Calculated properties

Compound	Space group	Case	Theory	Result	experimental value
Hg₄MnTe₄Se	I-4	-	r2SCAN+rVV10	density ρ 7.35 g cm⁻³; energy relative to the most stable decomposition products 70 meV atom⁻¹; cohesive energy E_c 2.16 eV atom⁻¹	-
Sr₃AlAs₃	Cmce	-	HSE06	calculated direct band gap 1.59 eV; calculated band gap with SOC 1.52 eV	-
Pr₃Al₄Si₆	P-3m1	-	r²SCAN	modulus of rigidity 45 GPa; modulus of elasticity 114 GPa	-
stannite Cu₂HgSnSe₄	I-42m	(102) slab	RPBE	adsorption energy of intact H₂O (RPBE) -0.39 eV	-
Zr2Co17	R-3m	(10-14) surface	r²SCAN	surface energy 2.5 J/m²	-
Pt2InSn2	P63/mmc	(10-11) surface	r²SCAN	surface energy 1.0 J/m²	-
CaMgO2	Pnma	(014) surface	r²SCAN	surface energy 1.5 J/m²	-
Pd₇Au₅	C2/m	-	r²SCAN	volume per atom 16 Å³/atom	-
Sc₃Sn₇	Cmmm	-	r²SCAN	net magnetization 0.0 μ_B/atom	-
zirconium germanate	I4₁/a	-	r2SCAN+rVV10	volume per atom 10 Å³/atom	volume 10.41 Å³/atom (diffraction)
Au5Al4	Immm	-	r²SCAN	modulus of rigidity 34 GPa; modulus of elasticity 93 GPa	-
Ca₂GdO₃	Immm	(105) slab	r2SCAN+rVV10	work function Φ 3.3 eV	-
NaSc(SO4)2	C2/m	-	r2SCAN+rVV10	density ρ 2.84 g cm⁻³; energy relative to the most stable decomposition products -7 meV atom⁻¹; cohesive energy E_c 5.07 eV atom⁻¹	-
CaYCu₄Si₄	P4/mmm	(103) slab	the study of adsorption in BEEF-vdW (on RPBE's structures)	BEEF-vdW error estimate for E_ads(H) 0.06 eV; BEEF-vdW error estimate for E_ads(S) 0.14 eV; Bayesian error estimate (BEEF-vdW) for the difference in hydrogen and sulfur adsorption energies 0.10 eV	-
CsHg2	Imma	-	r2SCAN+rVV10	volume per atom 36 Å³/atom	-
Li₅Sr₂Pd₅	Pmmm	-	MS2	net magnetization 0.0 μ_B/atom	-